When perovskite YTiO$_3$ is calculated with PBE+D3 (remark: without LO-TO splitting), the top zone-centre optical mode is 532 cm^-1. Measurements on it find a highest zone-centre phonon of 650 cm⁻¹ (single crystal, 80 K, polarized Raman scattering).

We ran r²SCAN0 on Na2W2O7 [Cmce] (remark: of the electrons alone, at long wavelengths) and found that its refractive index n is 1.70 and its double refraction is 0.151.

We ran DD-RSH-CAM with spin-orbit coupling on Tl2SnS3 [C2/m] (on the r2SCAN+rVV10 structure) and found that its calculated bandgap energy is 1.36 eV. Experiment gives it a band gap of 1.44 eV (monoclinic).

When A15 Ti$_3$Au is calculated with HSE06, the E$_f$ is -0.34 eV/atom.

We ran PBE0 on T1-pentamolybdenum trisilicide and found that its average volume per atom is 14.0 Å^3/atom. As measured, it has a volume of 14.17 Å³/atom (diffraction).

We ran RPBE on hcp cadmium metal and found that its unit cell dimension a is 3.087 angstrom and its c is 5.895 angstrom. When it is measured, a = 2.96, c = 5.63 Å (hexagonal).

When orthoferrite TmFeO$_3$ is calculated with B3LYP, the average volume per atom is 11.2 Å^3/atom. In the lab, it shows a volume of 11.10 Å³/atom (diffraction).

When bismuthinite (Bi2S3) [Pnma] is calculated with PBEsol, harmonic, on the crystal relaxed again in that (remark: without LO-TO splitting), the top zone-centre optical mode is 289 cm^-1.

When LaPt [Cmcm] is calculated with RPBE, the E$_f$ is -1.18 eV/atom. As measured, it has a formation enthalpy of -199 kJ/mol (298 K, high temperature calorimetry).

When C15 LuRh2 [Fd-3m] is calculated with RPBE, the average volume per atom is 17.8 Å^3/atom. As measured, it has a volume of 16.58 Å³/atom (diffraction).

When trigonal palladium ditelluride [P$\bar{3}$m1] is calculated with B3LYP, the calculated bandgap energy is 0.00 eV. In the lab, it shows a band gap of 0 eV (C6, a metal, no gap).

We ran RPBE on orthorhombic CsNbB$_2$O$_6$ [Pmn2$_1$] and found that its average volume per atom is 16.6 Å^3/atom. Measurements on it find a volume of 14.58 Å³/atom (diffraction).

When NdScO3 [Pnma] is calculated with PBEsol, the average volume per atom is 12.7 Å^3/atom. In the lab, it shows a volume of 12.91 Å³/atom (diffraction).

We ran SCAN on CsCl-type ruthenium aluminide and found that its average volume per atom is 13.1 Å^3/atom. In experiments on it, the volume is 13.39 Å³/atom (diffraction).

We ran PBE on delafossite cuprous ferrite and found that its E$_f$ is -0.90 eV/atom. Experimentally, CuFeO2 (R-3m) has a formation enthalpy of -512.9 kJ/mol (298 K, Kubaschewski's thermochemical tables).

We ran vdW-DF3-opt2 on 2H-tungsten diselenide [P6$_3$/mmc] and found that its average volume per atom is 20.4 Å^3/atom. Measurements on WSe2 (P63/mmc) find a volume of 20.26 Å³/atom (diffraction).

We ran PBE on vysotskite (palladium(II) sulfide) [P4$_2$/m] and found that its unit cell dimension a is 6.511 angstrom. In the lab, PdS (P42/m) shows a = 6.43, c = 6.63 Å (tetragonal).

We ran MS2 on hexagonal lanthanum oxysulfide [P$\bar{3}$m1] and found that its calculated bandgap energy is 3.25 eV.

We ran r2SCAN on cubic gallium antimonide and found that its TO phonon frequency at Γ is 223 cm^-1. When it is measured, the zone-centre TO phonon is 231 cm⁻¹ (zincblende, 4 K).

When tetragonal cobalt fluoride [P4$_2$/mnm] is calculated with vdW-DF2, the calculated direct band gap is 0.90 eV.

We ran r2SCAN on chalcopyrite zinc silicon phosphide [I$\bar{4}$2d] and found that its B$_0$ is 94 GPa. Experiment gives it a bulk modulus of 97.5 GPa (powder).

When θ-Fe4Al13 [C2/m] is calculated with BEEF-vdW, the spin moment per Fe atom is 0.00 μ_B.

When HgF2 [Fm-3m] is calculated with RPBE, the E$_f$ is -1.21 eV/atom. When it is measured, the formation enthalpy is -422.6 kJ/mol, or -1.46 eV/atom (cubic, 298 K).

When Fe2Mo3O8 [P63mc] is calculated with vdW-DF2, the average volume per atom is 11.9 Å^3/atom. Experiment gives Fe2Mo3O8 (P63mc) a volume of 11.16 Å³/atom (diffraction).

We ran mBJ on rhombohedral thallium bismuth telluride [R$\bar{3}$m] (geometry: r2SCAN-rVV10) and found that its calculated direct band gap is 0.64 eV.

When tetragonal Ba$_2$TbNbO$_6$ [I4/m] is calculated with revPBE+D3, the static dielectric constant ε$_0$ is 46.7. In experiments on Ba(Tb0.5Nb0.5)O3 (alloy, complex perovskite), the static permittivity is 39 (at microwave frequency).

We ran revTPSS on rock-salt sodium fluoride [Fm$\bar{3}$m] and found that its calculated direct band gap is 6.44 eV. When NaF (Fm-3m) is measured, the band gap is 11.5 eV (approximate).

We ran r²SCANh on cubic LiCu$_3$TiS$_4$ [P$\bar{4}$3m] (at the r²SCAN equilibrium geometry) and found that its calculated bandgap energy is 2.40 eV. In experiments on it, the band gap is 2.23 eV (powder, diffuse reflectance).

We ran optB86b-vdW on zircon-type gadolinium vanadate and found that its unit cell dimension a is 7.219 angstrom and its c is 6.346 angstrom. In experiments on GdVO4 (I41/amd), a = 7.18, c = 6.3 Å (ZrSiO4 type).

We ran HSE06 on tetragonal La$_5$Si$_3$ [I4/mcm] and found that its E$_f$ is -0.68 eV/atom.

When Heusler Ru$_2$MnGa is calculated with rVV10, the average volume per atom is 13.7 Å^3/atom.

We ran vdW-DF-cx on spinel LiTi$_2$O$_4$ (remark: the same as without the splitting, since it is a metal in vdW-DF-cx) and found that its ω$_{max}$(Γ) with LO-TO splitting is 629 cm^-1.